orthorhombic Al<sub>2</sub>BGaSb<sub>4</sub> (Pmm2) | GW (G₀W₀@PBE) | theoretical smallest direct gap 0.563 eV
orthorhombic ordered Ge<sub>0.5</sub>Sn<sub>0.5</sub>O<sub>2</sub> (Cmmm) | HSE06 hybrid DFT | theoretical smallest direct gap 2.782 eV
orthorhombic Ag<sub>2</sub>GeO<sub>4</sub>Pb (Ama2) | HSE06@PBE | theoretical smallest direct gap 2.883 eV
trigonal BiNaSeTe (P3m1) | HSE06 hybrid DFT | theoretical smallest direct gap 1.197 eV
Mg3ZnO4 (P-6m2) | r2SCAN meta-GGA | theoretical smallest direct gap 3.316 eV
tetragonal ordered AlAs<sub>0.5</sub>Sb<sub>0.5</sub> (P-4m2), +1% isotropic strain within the (001) plane | PW91+SOC | theoretical smallest direct gap 0.559 eV
trigonal GeMgN<sub>2</sub> (P3m1), +1.6% strain along the [0001] axis, no transverse cell relaxation | HSE06 hybrid DFT | theoretical smallest direct gap 1.155 eV; vs measured: GeMgN2 (Pna21): band gap 4.28 eV (film, optical transmittance)
tetragonal H<sub>2</sub>KLiSe<sub>2</sub> (P-4m2) | GW (G₀W₀@PBE) | theoretical smallest direct gap 4.324 eV
Sb<sub>2</sub>SeTe<sub>2</sub>, 2D sheet, +0.8% in-plane biaxial strain | DFT-LDA | theoretical smallest direct gap 0.802 eV
rhombohedral BrClLiNa (R3m), under 0.5 GPa | HSE06@PBE | theoretical smallest direct gap 5.649 eV
rhombohedral In<sub>2</sub>N<sub>5</sub>Sc<sub>2</sub>Y (R3m), -1% isotropic strain within the (0001) plane | DFT (PBEsol) | theoretical smallest direct gap 1.551 eV
trigonal ordered GaTe<sub>0.125</sub>Se<sub>0.875</sub> (P3m1), -0.8% isotropic strain within the (0001) plane | HSE06@PBE | theoretical smallest direct gap 1.233 eV
Mg2OsH6 (Fm-3m), +2% biaxial strain in the (111) plane, other dimensions held | HSE06@PBE | theoretical smallest direct gap 4.559 eV
monoclinic O<sub>5</sub>PdSe<sub>2</sub> (C2/c), -3% isotropic strain within the (010) plane | HSE06@PBE | theoretical smallest direct gap 2.361 eV
trigonal N<sub>2</sub>SiZn (P3m1) | HSE06@PBE | theoretical smallest direct gap 2.229 eV
rhombohedral AsLi<sub>2</sub>O<sub>6</sub>Ta (R3) | DFT-LDA | theoretical smallest direct gap 2.956 eV
rhombohedral CsPt<sub>2</sub>Se<sub>3</sub> (R-3m), under 2 GPa | HSE06@PBE | theoretical smallest direct gap 1.663 eV
triclinic Be<sub>4</sub>La<sub>2</sub>O<sub>10</sub>ScY (P1) | TPSS | theoretical smallest direct gap 4.451 eV
LiNbO3-type GeO<sub>3</sub>Zn, -2% isotropic strain within the (0001) plane | HSE06@PBE | theoretical smallest direct gap 3.683 eV
cubic perovskite NaO<sub>3</sub>Ta | GW (G₀W₀@LDA) | theoretical smallest direct gap 4.681 eV; vs measured: NaO3Ta (orthorhombic, Pnma): band gap 4.1 eV (direct)
monoclinic O<sub>5</sub>Sb<sub>2</sub> (P2<sub>1</sub>/c), -0.8% isotropic strain within the (100) plane | HSE06 hybrid DFT | theoretical smallest direct gap 1.978 eV
hexagonal OSeW (P-6m2), under uniaxial strain of -4.5% in the [0001] direction | DFT (PBE) (remark: doubtful: the gap is so narrow that the bands may be crossed or inverted) | theoretical smallest direct gap 0.371 eV
tetragonal InN<sub>3</sub>Sc<sub>2</sub> (I4/mmm) | r2SCAN meta-GGA | theoretical smallest direct gap 0.963 eV
trigonal BeCdIN (P3m1), under 5 GPa | r2SCAN meta-GGA | theoretical smallest direct gap 1.141 eV
ScCu2InO4 (P-3m1) | HSE03 | theoretical smallest direct gap 3.051 eV
hexagonal ordered W<sub>0.5</sub>Mo<sub>0.5</sub>Te<sub>2</sub> (P-6m2), -1.5% isotropic strain within the (0001) plane | DFT-LDA | theoretical smallest direct gap 0.992 eV
rhombohedral GeO<sub>6</sub>SnZn<sub>2</sub> (R3), (0001)-plane biaxial strain: +1.6%, cell clamped out of plane | vdW-DF-cx | theoretical smallest direct gap 1.189 eV
tetragonal Mg<sub>2</sub>Pb<sub>3</sub>Se<sub>5</sub> (I4/mmm), under uniaxial strain of -1.6% in the [100] direction | HSE03 | theoretical smallest direct gap 0.964 eV
cubic ordered Ge<sub>0.5</sub>Si<sub>0.5</sub>O<sub>2</sub> (F-43m) | GW (G₀W₀@PBE) | theoretical smallest direct gap 7.607 eV
Be2Zn2STe3 (Cm), +2% biaxial strain in the (001) plane | DFT (PBEsol) | theoretical smallest direct gap 1.229 eV
Si2N2O (Cmc21) | HSE06@PBE | theoretical smallest direct gap 6.511 eV
tetragonal BiCuOSe (P4/nmm), under 7.5 GPa | BLYP | theoretical smallest direct gap 0.701 eV